Simulation summary

Crystal; Symmetry; Case; Method; Lattice parameter along the a axis [Å]; Cell length b [Å]; Lattice parameter c [Å]; ρ_calc [g cm⁻³]; Mean NN distance [Å]; Distance from barium to the closest atom in its first coordination shell [Å]; measured
BaCu3O4; Cmmm; +3% biaxial strain in the (010) plane; DFT-r2SCAN; 5.674; 10.82; 4.072; 5.209; 2.047; 2.866; BaCu3O4 (Cmmm): a = 5.5, b = 10.98 Å (X-ray diffraction, on the paper's own axes)